Computed values

crystal; symmetry; system; theory; remark; result; experiment
Ag2HgSnSe4; Pmn21; uniaxial strain ∥ [010]: +3%; r2SCAN meta-GGA; -; cell volume per atom 28.4 Å^3/atom; unstrained Ag2HgSnSe4 (Pmn21): volume 27.13 Å³/atom (diffraction)
CaRuPb2O6; R-3; 50% unlike-species pairs, R-3 ordering; HSE06 hybrid DFT; doubtful: it includes the strain energy of another functional's geometry; ΔHf -1.30 eV atom⁻¹; -